First-principles data

Task: estimate the DFT-HSE06 result for ZrGe₂O₆ (space group P3̄1m, trigonal) (sheared by +4.5% between the [112̄0] and [0001] axes).
Answer: computed energy band gap 5.18 eV

Q: What does BEEF-vdW give for CaYAuTe3 (space group Cmcm)?
A: The computed energy band gap is 0.74 eV.

Q: What does DFT-HSE06 give for Ni₂PtAl₃ (space group Cmmm, orthorhombic) (same cell size and shape as Ni₂CuAl₃)?
A: The computed energy band gap is 0.00 eV.

Q: What does HISS give for MgAlB4 (space group P6/mmm) (1 + 1 superlattice)?
A: The computed energy band gap is 0.00 eV.
When MgAlB4 (phase not stated) is measured, the band gap is 0 eV (a metal, no gap).

Q: What does HLE17 give for ordered Ga₀.₂Al₀.₈Sb₀.₂As₀.₈ (space group Imm2, orthorhombic) (pressure: 6 GPa)?
A: The computed energy band gap is 1.66 eV.

Task: estimate the DFT-HSE06 result for CuHg₂AlS₄ (space group I4̄2m, tetragonal).
Answer: computed energy band gap 1.51 eV

Q: What does DFT-HSE06 give for RhSn₂ (space group Fm3̄m, cubic) (biaxially strained by +2% in the (001) plane)?
A: The computed energy band gap is 0.00 eV.
Experiment gives unstrained RhSn2 (C16, I4/mcm) a band gap of 0 eV (a metal, no gap).

Q: What does DFT-r2SCAN give for Cr₄In (space group I4/m, tetragonal)?
A: The computed energy band gap is 0.00 eV.

Q: What does r2SCAN0 give for A-type Y2O3 (space group P-3m1)?
A: The computed energy band gap is 6.83 eV.
In the lab, Y2O3 (Ia-3) shows a band gap of 5.6 eV (approximate).

Task: estimate the DFT-HSE06 result for IrZnGa (space group P6̄2m, hexagonal).
Answer: computed energy band gap 0.00 eV

Task: estimate the DFT-HSE06 result for MgAl₈ (space group I4/mmm, tetragonal).
Answer: computed energy band gap 0.00 eV

Q: What does DFT-HSE06 give for La2Ni2AsSb (space group Amm2)?
A: The computed energy band gap is 0.00 eV.

Task: estimate the DFT-HSE06 result for TiPtSi (space group F-43m) (-0.5% biaxial strain in the (001) plane).
Answer: computed energy band gap 1.59 eV

Q: What does DFT-HSE06 give for ordered CaHf₀.₅Ti₀.₅Sb₂ (space group P2/m, monoclinic)?
A: The computed energy band gap is 0.00 eV.

Task: estimate the GW (G0W0 from r2SCAN) result for stannite Cu2HgSiTe4 (space group I-42m) (+1.6% uniaxial strain along [100], other dimensions held).
Answer: computed energy band gap 0.44 eV

Q: What does HSE06+D3(BJ) give for ordered HfSe₂I₀.₅Br₁.₅ (space group P1, triclinic)?
A: The computed energy band gap is 1.91 eV.

Q: What does LDA (VWN) give for ordered Al₁.₅Ga₀.₅CO (space group Fmm2, orthorhombic)?
A: The computed energy band gap is 0.95 eV.

Task: estimate the rSCAN result for AlNbO₄ (space group F4̄3m, cubic).
Answer: computed energy band gap 5.58 eV

Q: What does DD-RSH-CAM give for ordered BeSn₀.₅Ge₀.₅P₂ (space group I4̄, tetragonal) (biaxially strained by -1.5% in the (001) plane)?
A: The computed energy band gap is 1.57 eV.

Q: What does DFT-HSE06 give for In₂GaP₃ (space group I4̄m2, tetragonal) (biaxially strained by -2.25% in the (001) plane)?
A: The computed energy band gap is 1.71 eV.

Task: estimate the DFT-HSE06 result for ordered Si₀.₅Sn₀.₅ (space group Pmma, orthorhombic) (pressure: 4 GPa).
Answer: computed energy band gap 0.27 eV

Task: estimate the HSE12s result for Zr₂SnS₅Se (space group P3m1, trigonal) (pressure: 1 GPa).
Answer: computed energy band gap 1.14 eV

Task: estimate the DFT-PBEsol result for ordered Sn₀.₇₅Ge₀.₂₅O₂ (space group P4̄m2, tetragonal) (biaxially strained by +1% in the (110) plane).
Answer: computed energy band gap 0.87 eV

Q: What does M06 give for CaAg₂S₂ (space group P3̄m1, trigonal)?
A: The computed energy band gap is 2.54 eV.

Q: What does HSE12 give for Mg3Cd3S4Se2 (space group P4mm)?
A: The computed energy band gap is 1.82 eV.

Q: What does GFN1-xTB (tight binding) give for LiAg₃I₄ (space group I4̄2m, tetragonal) (biaxially strained by +3% in the (001) plane)?
A: The computed energy band gap is 2.84 eV.

Q: What does DFT-PBEsol give for MgIn₂GeO₆ (space group R3, rhombohedral)?
A: The computed energy band gap is 2.04 eV.

Task: estimate the vdW-DF-C09 result for VPd₂Cu (space group P4/mmm, tetragonal).
Answer: computed energy band gap 0.00 eV

Task: estimate the DFT-HSE06 result for Mo₂ZrS₃Te₃ (space group P3m1, trigonal) (same cell size and shape as Hf₂ZrS₃Te₃).
Answer: computed energy band gap 0.00 eV

Task: estimate the WC result for FeSi-type RuSi (space group P2₁3, cubic) (uniaxially strained by -3% along [001]) (remark: doubtful: the gap is so narrow that the bands may be crossed or inverted).
Answer: computed energy band gap 0.05 eV
When unstrained RuSi (P213) is measured, the band gap is 0.26 eV (electrical transport).

Q: What does DFT-PBEsol give for ordered Cd₀.₅Hg₀.₅S (space group P3m1, trigonal) (m/n superlattice, m = 4, n = 4) (remark: doubtful: the gap is so narrow that the bands may be crossed or inverted)?
A: The computed energy band gap is 0.03 eV.

Q: What does optB88-vdW give for Ag2SnSe2Te (space group Cmc21)?
A: The computed energy band gap is 0.00 eV.